| Crystal | Symmetry | System | Method | Volume per atom [Å^3/atom] | measured |
|---|---|---|---|---|---|
| CsC2 | I4/mmm | - | DFT-PBEsol | 27.8 | - |
| Mg2 O3 Zn1 | Immm | - | PET-MAD-S 1.6 (machine-learned potential) | 9.4 | - |
| Nb2WMoC4 | Cm | - | BLYP | 11.5 | - |
| Al1 In3 P3 Sb1 | Pmm2 | - | DFT-PBEsol | 26.1 | - |
| Au1 C1 Mo2 | R-3m | - | DFT-PBEsol | 13.7 | - |
| Ag2ZnSnS3Se | P1 | - | DFT-HSE06 | 24.1 | - |
| As2 W1 | C2/m | +0.5% biaxial strain in the (001) plane | DFT-HSE06 | 16.8 | - |
| C2 Hf2 Zr1 | Immm | - | SG4 | 14.8 | - |
| 4H-SnSe2 | P63mc | - | r²SCAN+rVV10 | 26.3 | SnSe2 (P-3m1): volume = 25.64 Å³/atom (diffraction) |
| Al1 Co4 Nb1 | F-43m | +0.75% uniaxial strain along [001] | SG4 | 11.8 | - |
| In2 S1 Se1 Te1 | P21/m | - | rVV10 | 27.7 | - |
| AgNb3O8 | C2/c | - | DFT-HSE06 | 12.6 | AgNb3O8 (Ibam): volume = 11.16 Å³/atom (diffraction) |